Q: What does r2SCAN+rVV10 give for the (11-20) surface of CuSCN in P63mc?
A: The ionization energy is 5.05 eV.
Measurements on CuSCN (P63mc) find an ionisation energy of 5.67 eV (film, UPS).

Q: What does r2SCAN give for orthorhombic Nb3CuPS4 in Pmm2?
A: The energy of formation is -1.11 eV/atom.

Task: estimate the r2SCAN result for monoclinic Ta2Nd2O7Cl2 in C2/m (remark: 4f levels left out).
Answer: calculated band gap 3.66 eV

Q: What does r2SCAN give for tetragonal MgRb2SiTe4 in I-42m?
A: The net moment is 0.00 μB/atom.